Calculated properties

Q: What does DFT (r2SCAN) give for hexagonal URhIn [No. 189]?
A: The total magnetic moment per atom is 0.76 μB/atom.

Q: What does DFT (LDA) give for a Cu substitutional on Mg (10-fold site) in orthorhombic Mg<sub>5</sub>YPt [No. 63] (1 of 30 replaced)?
A: The electronic density of states near the Fermi level (within about 0.4 eV) is 0.481 states/eV per atom.

Task: estimate the hybrid DFT (HSE06) result for an Er substitutional on Sc in wolframite-type scandium niobate (1 of 4 replaced) (remark: doubtful).
Answer: calculated largest energy gap near the Fermi level 5.144 eV
Experiment gives undoped ScNbO4 (monoclinic wolframite-type, P2/c) a band gap of 4.8 eV (powder, UV-vis diffuse reflectance).

Q: What does vdW-DF-cx give for the hexagonal Zr<sub>3</sub>Co<sub>2</sub>PdAl<sub>3</sub>(10-10) surface [No. 189] (12.0-Å-thick slab)?
A: The electronic density of states near the Fermi level (within about 0.2 eV) is 0.804 states/eV per atom.